Computed values

We ran PBEsol on AuBiSe2 [P3m1] and found that its cell length a is 4.320 Å, its c lattice constant is 7.092 Å, its density ρ is 8.170 g/cc, its nearest-neighbor distance averaged over all atoms is 2.699 Å, its minimum first-shell coordination distance d_min of Bi is 2.872 Å and its maximum first-shell bond length around bismuth is 2.876 Å.
When GaN (-1.5% biaxial strain in the (11-20) plane) is calculated with Tersoff (force field) (remark: without LO-TO splitting), the highest Γ-point phonon frequency is 811 1/cm. When unstrained GaN (P63mc) is measured, the highest zone-centre phonon is 692 cm⁻¹ (300 K, inelastic x-ray scattering).